Computed values

* Fe₂(SeO₃)₃ (ferric selenite) in #176: HSE calculated band-gap energy 3.65 eV
* Cs₂PbO₂ in #2: DD-r2SCANH with spin-orbit coupling calculated band-gap energy 3.68 eV
* KZrS2F in Pnma: r2SCAN+rVV10 calculated band-gap energy 1.03 eV
* Y₂Ni₂Ga₇Ge in #38: r²SCAN calculated band-gap energy 0.00 eV
* K₂MgSiSe₄ in #5: HSEsol calculated band-gap energy 3.42 eV
* Li₈TiO₆ in #148: HSE calculated band-gap energy 5.09 eV
* HIO₃ (iodic acid) in #19: HSE calculated band-gap energy 4.46 eV
* V2B in I4/mcm: r²SCAN calculated band-gap energy 0.00 eV
* Ra₄Nb₄O₁₁ in #123: r²SCAN calculated band-gap energy 0.00 eV
* InAl₃N₄ in #8: HSE calculated band-gap energy 3.51 eV
* CaY2O4 in Fd-3m: HSE calculated band-gap energy 5.81 eV
* Ag2CdSiS4 in Pc: HSE calculated band-gap energy 2.56 eV [observed: Ag2CdSiS4 (Pmn21): band gap = 2.56 eV (powder, diffuse reflectance)]
* Be₂SiC₂ in #115: HSE calculated band-gap energy 1.54 eV
* Zn₃In₂O₆ in #1: HSE calculated band-gap energy 2.46 eV [observed: Zn3In2O6 (lamellar, wurtzite-type ZnO slabs interspersed with InO3 lamella, R-3m): band gap = 2.6 eV]
* PrSi (praseodymium monosilicide) in #62: r²SCAN (remark: 4f levels left out) calculated band-gap energy 0.00 eV [observed: band gap = 0 eV (metallic, no gap)]
* RbAsO₂ (rubidium metaarsenite) in #57: HSE calculated band-gap energy 5.13 eV
* Th₂S₃ (thorium sesquisulfide) in #62: r²SCAN calculated band-gap energy 0.00 eV
* MgAlBO4 in Pnma: HSE calculated band-gap energy 8.34 eV
* SrNb₂O₄ in #57: HSE calculated band-gap energy 1.89 eV
* Sr₂Sn(OH)₈ in #14: r2SCAN+rVV10 calculated band-gap energy 4.65 eV
* Ba(BrO₃)₂ (barium bromate) in #43: r²SCAN calculated band-gap energy 5.00 eV
* CsBiO2 in C2/c: HSE calculated band-gap energy 3.39 eV
* ThFeSi₃ in #107: r²SCAN calculated band-gap energy 0.00 eV
* Na3ScCl6 in P21/c: HSE calculated band-gap energy 5.62 eV
* Cd₄TeS₃ in #31: r2SCAN+rVV10 calculated band-gap energy 1.40 eV
* wurtzite AlN in P63mc: r2SCAN+rVV10 calculated band-gap energy 4.87 eV [observed: band gap = 6.02 eV (wurtzite, 298 K)]
* LiCu2SbS4 in I-42m: TASK calculated band-gap energy 0.69 eV
* KCo₂Se₃ in #63: r2SCANh calculated band-gap energy 0.00 eV
* Ag2AlBO4 in I-4: HSE calculated band-gap energy 2.48 eV
* DyWB4 in Pbam: GW (G₀W₀@HSE06) (remark: 4f levels left out) calculated band-gap energy 0.43 eV
* AlSiP₃ in #62: HSE calculated band-gap energy 0.87 eV
* Ba₂CdTe₃ in #62: r²SCAN calculated band-gap energy 1.87 eV